{"compound": "cadmium(II) sulfide", "space_group": "P6₃mc", "experiment": "CdS (F-43m): highest zone-centre phonon 246 cm⁻¹ (film, 4.1 nm, 100 K, in situ resonant Raman)", "method": "r²SCAN", "remark": "without LO-TO splitting", "highest optical phonon frequency at Γ [cm^-1]": 296}